DFT-r2SCAN predicts that TiFeNiAl in F-43m (+3% biaxial strain in the (001) plane) has a volume of 12.9 Å³/atom.
DFT (LDA) predicts that Zr4O in Pm-3m has a volume of 17.6 Å³/atom.
DFT-HSE06 gives rock-salt TiC in Fm-3m (+1.5% uniaxial strain along [110]) a volume of 10.1 Å³/atom. In experiments on unstrained TiC (Fm-3m), the volume is 10.13 Å³/atom (diffraction).
DFT-PBEsol gives Al4P3As in P-4m2 a volume of 21.1 Å³/atom.